Within r²SCAN, the (100) facet of Cu1 Ga1 Ir1 Zn1 (space group I-4m2, #119) (3.8 Å film) is found to have a density of states within about 0.2 eV of the Fermi level of 0.362 states/eV per atom. The (100) facet of Cu1 K2 S4 V1 (space group Fddd, #70) (6.7 Å film) was studied in HSEsol (remark: doubtful), where its electron affinity equals 3.86 eV. Within r²SCAN, Ga-site Hf in Ga2 S2 Te1 (space group I4_1md, #109) (1 in 16) is found to have a substitution energy of 0.01 eV. A neutral Ta-site vacancy (next to 4 Mo and 4 Ta) in Mo1 Ta3 (space group Fm-3m, #225) (32-atom cell, Ta-rich) was studied in GGA-PBEsol, where its formation energy equals 3.59 eV. Within r²SCAN, the (110) surface of ScHf4Zn5 (space group P4/mmm) (4.6 Å film) is found to have a calculated band gap of 0.00 eV. S-site N (site 1 of 6) in Mo1 S3 Ta1 Te1 (space group Pm, #6) (1 in 12) was studied in optB88-vdW, where its substitution energy equals 1.75 eV. The (100) facet of Cu1 Fr1 O1 (space group Cmcm, #63) (9.1 Å film) was studied in HSE, where its ionization energy equals 3.08 eV. MgZn2-type Mg2Eu was studied in r²SCAN, where its calculated band gap equals 0.00 eV. Within HISS, the (110) facet of Fe2 Pd1 Pt1 (space group P4/mmm, #123) (5.7 Å film) (remark: doubtful: the run may have ended in a false, metastable or unconverged electronic or spin state) is found to have a work function of 4.61 eV. Within TM, Sc7 Se12 Te2 Y7 (space group R3, #146) (far pair) is found to have a density of states within about 0.4 eV of the Fermi level of 0.578 states/eV per atom. Within PET-MAD-S 1.6 (machine-learned potential), the (100) facet of AgInS2 (silver indium disulfide) (space group Pna2_1, #33) (3.5 Å film) is found to have a surface energy of 0.34 J/m². Ba2 Ga1 Li1 S4 (space group P2_1/m, #11) was studied in GGA-PBEsol, where its calculated widest gap near the Fermi level equals 1.955 eV and its calculated gap between filled and empty levels equals 1.955 eV. Experimentally, Ba2 Ga1 Li1 S4 (P21/m) has a band gap of 3.54 eV (diffuse reflectance).